DFT results

Task: estimate the TM result for orthorhombic WRu₂Cu [Cmcm, #63].
Answer: average DOS within approximately ±0.2 eV of the Fermi level 0.741 states/eV per atom

Task: estimate the DFT (r2SCAN) result for Ca4H7F [P-43m].
Answer: bulk modulus K 50 GPa

Q: What does r2SCAN+D4 give for tetragonal ordered Cd₀.₂₅Hg₀.₂₅Zn₀.₅Te [P4̄m2, #115] (remark: doubtful: it includes the strain energy of another functional's geometry)?
A: The formation energy is -0.44 eV per atom.

Task: estimate the HISS result for trigonal NaCaLaCl₆ [P3, #143].
Answer: computed minimum direct energy gap 6.803 eV, modulus of rigidity (Hill average) 19.17 GPa, Hill-averaged Young's modulus 49.92 GPa, elastic tensor component C11 63.51 GPa, elastic tensor component C12 26.45 GPa and elastic tensor component C13 34.03 GPa

Task: estimate the DFT (LDA) result for hexagonal Ag₃Sn [P6₃/mmc, #194].
Answer: average DOS within approximately ±0.2 eV of the Fermi level 0.275 states/eV per atom

Task: estimate the vdW-DF-cx result for cubic TiV₂Ru [F4̄3m, #216].
Answer: formation energy -0.28 eV per atom

Q: What does DFT (r2SCAN) give for orthorhombic Al₂Ga₂P₂NSb [Pmm2, #25]?
A: The D_calc is 4.246 g/cm^3, the average nearest-neighbor distance is 2.210 Å, the length of lattice vector a is 3.730 Å, the lattice constant b is 7.783 Å, the c-axis length is 5.270 Å and the ⟨dNN⟩ (N site, 4-fold coordination) is 2.035 Å.

Q: What does WC give for rhombohedral RbICl₂ (rubidium dichloroiodide) [R3̄m, #166]?
A: The V/N is 32.4 Å³ per atom.

Q: What does DFT (r2SCAN) give for tetragonal Cu₂AlTlSe₄ [I4̄, #82]?
A: The V/N is 23.6 Å³ per atom.

Q: What does LAK give for orthorhombic ordered ZrSe₀.₅S₀.₅ [Imma, #74] (remark: doubtful: it includes the strain energy of another functional's geometry)?
A: The excess enthalpy over a mechanical mixture of P4/nmm ZrS and P4/nmm ZrSe is 25.07 meV atom⁻¹.

Q: What does DFT (PBEsol) give for D022 vanadium trialuminide (under biaxial strain of +1% in the (110) plane, other dimensions fixed)?
A: The average DOS within approximately ±0.2 eV of the Fermi level is 0.257 states/eV per atom, the mean Fermi speed is 1.997 10⁵ m/s, the E_strain is 3.001 meV atom⁻¹ and the direction-averaged in-plane stress σip (positive for tension) is 3.244 GPa.

Q: What does DFT (PBEsol) give for Ta4ON [I-4m2]?
A: The formation energy is -1.09 eV per atom.

Task: estimate the DFT (r2SCAN) result for rhombohedral HfSH₂ [R3m, #160].
Answer: elastic tensor component C44 68.99 GPa, ν_VRH 0.228, polycrystalline longitudinal sound velocity 5.521 km/s, transverse elastic wave velocity in the polycrystal 3.276 km/s and Debye temperature from elastic wave velocities 487.5 K

Q: What does DFT (LDA) give for 1T-tin diselenide [P3̄m1, #164] (uniaxially strained by +2% along [0001])?
A: The computed band gap Eg is 0.51 eV.
In the lab, unstrained SnSe2 (P-3m1) shows a band gap of 1.2 eV (300 K, optical absorption).

Q: What does DFT (PBEsol) give for rhombohedral Ca₂PI [R3̄m, #166]?
A: The length of lattice vector a is 4.248 Å, the c-axis length is 21.99 Å, the D_calc is 3.451 g/cm^3 and the average nearest-neighbor distance is 2.953 Å.
Experiment gives it a = 4.31, c = 22.19 Å (diffraction).

Task: estimate the DFT (PBEsol) result for rhombohedral ordered Mg₀.₈Zn₀.₂O [R3̄m, #166] (pressure: 3 GPa).
Answer: lowest zone-center optical phonon frequency (negative if imaginary) 116.7 cm^-1, orientation-averaged phonon thermal conductivity at 300 K 15.76 W m⁻¹ K⁻¹, lattice thermal conductivity perpendicular to the c axis at 300 K 19.34 W m⁻¹ K⁻¹, lattice thermal conductivity parallel to c (300 K) 8.592 W m⁻¹ K⁻¹ and orientation-averaged phonon thermal conductivity at 300 K for isotopically pure material 16.70 W m⁻¹ K⁻¹